DFT results

| compound | space group | case | functional | result | observed |
|---|---|---|---|---|---|
| rhombohedral Ba₃Cr₂O₈ | R3̄m, rhombohedral | (101̄0) in-plane biaxial strain of +0.75% | GGA-PBEsol | V/N 15.3 A^3/atom | unstrained Ba3Cr2O8 (R-3m): volume = 15.68 Å³/atom (296 K, diffraction) |
| orthorhombic BiN₂F₅ | Immm, orthorhombic | (100) in-plane biaxial strain of +3% | PET-OMat-S+D3(BJ) (machine-learned potential) | V/N 19.8 A^3/atom | - |
| triclinic C₃H₇NO₂ | P1̄, triclinic | - | r²SCAN+D3(BJ) | computed VBM–CBM gap 6.36 eV | - |
| tetragonal CHN | - | pressure: 0.5 GPa | r²SCAN+D3(BJ) | V/N 12.1 A^3/atom | - |
| tetragonal ZnHfN₂ | I4₁/amd, tetragonal | - | vdW-DF-cx | hole effective mass (harmonic mean over directions) 0.563 mₑ | - |
| Ti6NbAl5 | Cmmm | +1.6% biaxial strain in the (010) plane | HSE | computed VBM–CBM gap 0.00 eV | - |
| rhombohedral Zr₆CSb | R3̄, rhombohedral | - | HISS | V/N 20.8 A^3/atom | - |
| tetragonal NbS₂ | P4₂/mnm, tetragonal | - | r²SCAN | DOS within ~0.2 eV of E_F 0.493 states/eV per atom | - |